Simulation summary

crystal & space group & system & functional & remark & result & expt. \\
\hline
CdBe2S3 & I-4m2 & - & DFT (LDA) & - & bulk modulus 89 GPa & - \\
InAlP2 & P3m1 & - & M08-SO & - & theoretical smallest direct gap 4.255 eV & Al0.5In0.5P (alloy, F-43m): smallest direct gap = 2.69 eV (film, 5 K) \\
BeCu2GeSe4 & I-42m & - & DFT (PBEsol) & - & energy of formation -0.34 eV/atom & - \\
Cu3Al5 & Fmm2 & - & TM & - & density of states within about 0.2 eV of the Fermi level 0.325 states/eV per atom & - \\
Ta5W & Cmmm & - & hybrid DFT (HSE06) & - & lowest optical phonon at the zone centre (negative if imaginary) 91.80 cm⁻¹ & - \\
LiInMn2Sn2 & Imma & - & DFT (PBEsol) & doubtful: two programs disagree under PBEsol & net moment 0.83 μB/atom & - \\
Heusler VNi2Sn & Fm-3m & - & DFT (LDA) & - & net moment 0.09 μB/atom & - \\
In3AlSe6 & R3 & biaxially strained by +1.5% in the (0001) plane & DFT (PBEsol) & - & lowest optical phonon at the zone centre (negative if imaginary) 51.87 cm⁻¹ & - \\
Pb2AlTaO6 & Pmm2 & - & DFT (LDA) & doubtful: it includes the strain energy of another functional's geometry & energy of formation -2.52 eV/atom & - \\
Ga3GeCN3 & Pm & - & PET-OMat-S (machine-learned potential) & - & energy of formation -0.26 eV/atom & - \\
V3Mo2 & R-3m & -1.5% axial strain in the [0001] direction & TM & - & density of states within about 0.2 eV of the Fermi level 1.013 states/eV per atom; energy relative to the unstrained cell 1.562 meV/atom; uniaxial stress, positive in tension -1.726 GPa & - \\
K2PdF3Cl & Amm2 & - & PET-MAD-S 1.6 (machine-learned potential) & - & shear modulus (Hill average) 10.58 GPa; Young's modulus (Hill average) 27.62 GPa; Poisson's ratio (Hill average) 0.305; longitudinal speed of sound in a polycrystal 3.367 km/s; transverse speed of sound in a polycrystal 1.782 km/s; elastic Debye temperature 219.5 K & - \\
MgCdSe2 & P-4m2 & - & rVV10+SOC & - & energy of formation -0.91 eV/atom & - \\
CaYZn & Cm & - & hybrid DFT (HSE06) & - & density of states within about 0.4 eV of the Fermi level 0.710 states/eV per atom & - \\
Rh2O3(II)-type gallium sesquioxide & - & biaxially strained by +1% in the (010) plane & hybrid DFT (HSE06) & - & lattice constant a 7.423 Å; lattice constant b 4.955 Å; lattice constant c 5.156 Å; density 6.564 g/cm³; mean distance to the nearest neighbour 1.934 Å; shortest distance from Ga to its first shell of neighbours 1.933 Å & unstrained Ga2O3 (α, R-3c): density = 6.4 g/cm³ \\
TaTiSi2P2 & P4mm & - & BEEF-vdW & - & volume 14.9 Å³/atom & - \\